## cristobalite-type BPO<sub>4</sub>, -2% (001) biaxial strain
GLLB-SC results
calculated smallest direct gap: 11.73 eV

## trigonal PbHg<sub>3</sub>Zn<sub>2</sub>S<sub>6</sub> (No. 156)
HSE06@PBE results
remark: doubtful: the step to a band edge, which was taken from another method's bands, may not hold here
calculated smallest direct gap: 1.048 eV

## monoclinic ordered In<sub>0.5</sub>Al<sub>0.5</sub>Se (No. 8), -1% [100] uniaxial strain
GGA-PBE results
calculated smallest direct gap: 1.334 eV

## Na2ZnBr4 (Pnma), -2.25% biaxial strain in the (001) plane, other dimensions held
HSE06@PBE results
calculated smallest direct gap: 5.029 eV

## Cs4SnGeBr12 (R-3m), +1.12% shear strain between [1-100] and [0001]
HSE06@PBE results
calculated smallest direct gap: 2.017 eV

## MgScTe2I (No. 119)
GW (G0W0 from PBE) results
calculated smallest direct gap: 2.021 eV

## BiSb3SeTe5 (Cm)
r2SCAN+D3(BJ) results
remark: doubtful: the gap is so narrow that the bands may be crossed or inverted
calculated smallest direct gap: 0.181 eV

## monoclinic ZrPtS<sub>4</sub> (No. 10), -1.5% (100) biaxial strain
PBE0@PBE results
calculated smallest direct gap: 2.375 eV

## trigonal MgGe<sub>2</sub>HfO<sub>5</sub> (No. 156)
rVV10 results
calculated smallest direct gap: 1.030 eV

## tetragonal AlPO<sub>4</sub> (No. 82)
HSE results
calculated smallest direct gap: 7.593 eV

## Zn3SSeTe (No. 156)
HSE results
calculated smallest direct gap: 1.297 eV

## LiBaBi (P-62m), +2% uniaxial strain along [0001], other dimensions held
GGA-PBEsol results
calculated smallest direct gap: 0.532 eV

## rhombohedral ordered ZnSn<sub>0.5</sub>Si<sub>0.5</sub>O<sub>3</sub> (No. 146), +2.4% (0001) biaxial strain
PW91 results
calculated smallest direct gap: 2.263 eV

## monoclinic HfO2 (P21/c)
HSE03 results
calculated smallest direct gap: 5.412 eV
lab value: smallest direct gap = 5.61 eV (monoclinic, powder, 300 K, diffuse reflectance)

## tetragonal ordered Mg<sub>0.5</sub>Hg<sub>0.5</sub>Cl<sub>2</sub> (No. 115), under 1 GPa
B3LYP results
calculated smallest direct gap: 3.843 eV

## ReO3-type WO<sub>3</sub>, [111] axis strained by +3%, remaining dimensions unchanged
GGA-PBE results
calculated smallest direct gap: 1.552 eV
lab value: unstrained WO3 (P21/c): smallest direct gap = 3.5 eV (direct optical gap, photoelectrochemical)

## AsSbSe<sub>2</sub>Te, 2D slab
r²SCAN results
calculated smallest direct gap: 0.980 eV

## tetragonal GaPO<sub>4</sub> (No. 82)
HSE06@PBE results
calculated smallest direct gap: 7.037 eV
lab value: GaPO4 (P3121): band gap = 7.1 eV

## Mg3CdGe2Si2N8 (P1)
HSE06@PBE results
calculated smallest direct gap: 4.104 eV

## tetragonal PbTiO3 (P4mm), -1.6% biaxial strain in the (001) plane
GW (G0W0 from PBE) results
calculated smallest direct gap: 4.274 eV

## InGaS2 (R3m), on the lattice of InGaSe2
PBEsol+D3 results
calculated smallest direct gap: 0.484 eV

## tetragonal ordered Hg<sub>0.75</sub>Zn<sub>0.25</sub>Te (No. 115), -1.2% (001) biaxial strain
HSE results
calculated smallest direct gap: 0.230 eV

## orthorhombic SrPbHfTiO<sub>6</sub> (No. 25), -1.2% [100] uniaxial strain
B3LYP results
calculated smallest direct gap: 4.761 eV

## orthorhombic Mg<sub>3</sub>SeTe<sub>2</sub> (No. 44), +1.5% [100] uniaxial strain
HSE06+D3(BJ) results
calculated smallest direct gap: 3.107 eV